Computed values

[DFT-LDA] Ga₄PAs₂Sb [P4̄2m]: elastic Debye temperature = 330.8 K
[HSE12s] Mo3Co [Pm-3n] (remark: doubtful): volume = 14.8 Å³/atom
[GGA-PBEsol] Y2HfZrSb2 [Immm]: volume = 24.2 Å³/atom
[PBEsol+D3] Zn₂GeSeS₃ [Cm]: calculated band gap = 1.91 eV
[GGA-PBEsol] Cu₂CaP [I4̄m2]: volume = 17.7 Å³/atom
[PET-OMAD-S (machine-learned potential)] half-Heusler IrTiAs [F4̄3m], external pressure of 2 GPa: volume = 16.7 Å³/atom
[GGA-PBEsol] WPtAu [I4mm]: lowest optical phonon at the zone centre (negative if imaginary) = 87.91 cm⁻¹, resistivity from phonons at 300 K (in the basal plane) = 16.30 μΩ cm, resistivity from phonons at 300 K (along c) = 16.03 μΩ cm, electron-phonon coupling constant λ = 0.462, electrons' mean free path at 300 K = 7.758 nm
[optB88-vdW] CdCu₂SiSe₄ [I4̄2m] (remark: doubtful: the gap is so narrow that the bands may be inverted): electron effective mass = 0.04 m_e
[r²SCAN] SrAs2O6 [P-31m]: volume = 12.5 Å³/atom
[r²SCAN+D3(BJ)-ATM] brookite TiO2 [Pbca], +1.6% uniaxial strain along [001]: volume = 10.7 Å³/atom [expt.: unstrained TiO2 (Pbca): volume 10.72 Å³/atom (diffraction)]
[GGA-PBEsol] Mg3Zn4O7 [R3m]: lowest optical phonon at the zone centre (negative if imaginary) = 45.61 cm⁻¹
[HSE] ScBa₂SbO₆ [Fm3̄m]: formation energy = -2.82 eV/atom